DFT results

PET-OMat-S (machine-learned potential) run on FeCl2 in P42/mnm, -2.4% biaxial strain in the (001) plane (remark: not the ground state) finished: average volume per atom = 21 Å^3/atom; vs observed: unstrained FeCl2 (R-3m): volume = 21.91 Å³/atom (diffraction)
DFT-PBEsol run on α-beryllia, +2.25% shear, axes [0001] and [11-20] finished: lowest q = 0 optical phonon frequency ν_opt (minus sign if imaginary) = 323.3 cm^-1, one-third of the trace of the high-frequency dielectric tensor = 3.125; vs observed: unstrained BeO (P63mc): electronic permittivity = 2.93 (infrared Lorentz oscillator parameter)
SCAN run on VNb in Pm-3m (remark: without LO-TO splitting) finished: top zone-centre optical mode = 255 cm^-1
DFT-PBE run on ordered Sn0.5Ge0.5 in I-4m2 finished: ΔE_f = 0.2 eV per atom
DFT-PBE run on RuZrN2 in R-3m finished: unit-cell edge length a = 3.318 Å, c lattice constant = 13.46 Å, ρ = 8.553 g cm⁻³, average nearest-neighbour interatomic distance = 2.199 Å, shortest center-to-vertex distance in the N coordination polyhedron = 2.178 Å, maximum distance from N to its first-shell neighbors = 2.265 Å
bond-order (force field) run on ZnCd2Te3 in Imm2, -0.75% axial strain in the [001] direction finished: lowest q = 0 optical phonon frequency ν_opt (minus sign if imaginary) = 61.57 cm^-1
DFT-PBE run on wurtzite cadmium telluride in P63mc, (0001) biaxial strain, ε = -2% finished: strain perpendicular to the (0001) plane = 1.504 %
DFT (LDA) run on V3As2Se3 in P-62m, +4.5% shear, axes [0001] and [1-100] (remark: not the ground state) finished: DOS near E_F (about ±0.2 eV) = 0.823 states/eV per atom, spin polarization around the Fermi energy = 42.43 %, largest atomic spin magnetic moment = 1.217 μB
HSE06@PBE run on MgCd2ZnS4 in P3m1, +1% biaxial strain in the (0001) plane finished: computed direct band gap = 2.630 eV
SevenNet-0 (machine-learned potential) run on ScYSi2O7 in C2/m, C2 site ordering, fraction of unlike pairs = 67% finished: polycrystalline transverse sound velocity = 3.966 km/s, Debye temperature Θ_D from the average sound velocity = 569.0 K
PBE+D3(BJ) run on copper gallium disulfide (CuGaS2) in P4/mmm finished: DOS near E_F (about ±0.2 eV) = 0.376 states/eV per atom, average Fermi velocity = 6.988 10⁵ m/s, arithmetic mean of the Voigt and Reuss shear moduli = 50.46 GPa, Young's modulus E in the Hill approximation = 130.2 GPa, elastic stiffness coefficient c11 = 161.9 GPa, elastic stiffness coefficient c12 = 70.85 GPa
DFT-PBE run on Cu2ZnO4 in I41/amd, +1% biaxial strain in the (110) plane finished: computed band gap E_g = 0.4 eV
PBE+D3(BJ) run on TaNbMo2S8 in Imm2, -1% biaxial strain in the (010) plane finished: average volume per atom = 18 Å^3/atom
DFT-PBEsol run on ordered Cd0.2Zn0.8Se in I-4m2, (100) biaxial strain, ε = -2% finished: average volume per atom = 23 Å^3/atom
DFT (r2SCAN) run on Al2PCl in R-3m, on the lattice of In2PCl finished: DOS near E_F (about ±0.2 eV) = 0.302 states/eV per atom
DFT-PBEsol run on MoNb in Cmm2, (001) biaxial strain, ε = -1% finished: average volume per atom = 16 Å^3/atom
DFT (LDA) run on BiNbSe4 in P-6m2 finished: average volume per atom = 23 Å^3/atom
DFT-PBE run on Mg2Sr2Li2O5 in P-3m1 finished: ρ = 3.979 g cm⁻³, average nearest-neighbour interatomic distance = 2.227 Å, unit-cell edge length a = 3.343 Å, c lattice constant = 13.70 Å, average nearest-neighbor distance at the 6-coordinate Sr site = 2.499 Å
WC run on LaSc3B in Pm-3m finished: lowest q = 0 optical phonon frequency ν_opt (minus sign if imaginary) = 58.70 cm^-1
PET-OMat-S (machine-learned potential) run on Ga4Na in I4/mmm (remark: without LO-TO splitting) finished: top zone-centre optical mode = 224 cm^-1
PBE+D3(BJ) run on HgCd2MgS4 in P1, P1 site ordering, fraction of unlike pairs = 67% (remark: doubtful: it includes the strain energy of another functional's geometry) finished: ΔE_f = -0.8 eV per atom
DFT (LDA) run on Pb2HfZrO6 in P4/mmm (remark: doubtful) finished: electron effective mass m* = 0.26 m₀
PET-OMat-S (machine-learned potential) run on TiNb in Pm-3m (remark: without LO-TO splitting) finished: top zone-centre optical mode = 210 cm^-1
LAK run on NbZrO4 in P-4m2 finished: DOS near E_F (about ±0.2 eV) = 0.659 states/eV per atom